Calculated properties

r2SCAN+U gives CuV2O6 [P-1] a largest atomic moment of 0.71 μB, a magnetisation of 0.00 T and a lead of parallel spins over the best other order of -3 meV per magnetic atom. Experimentally, CuV2O6 (triclinic, P-1) has an ordered moment of 0.72 μB (for Cu, 0 K, powder neutron diffraction with NMR extrapolation).
r²SCAN gives Ti2Fe4SnSi [P4/mmm] a largest atomic moment of 0.07 μB and a magnetisation of 0.00 T.
HSE06 gives WCuGdKO$_{6}$ [P1] a largest atomic moment of 6.89 μB, a magnetisation of 0.00 T and a lead of parallel spins over the best other order of -3 meV per magnetic atom.
r²SCAN predicts that IrWO6 [P21/c] has a largest atomic moment of 0.62 μB, a magnetisation of 0.00 T, a size of the spin polarisation at Fermi level of 0.00 % and a lead of parallel spins over the best other order of -84 meV per magnetic atom.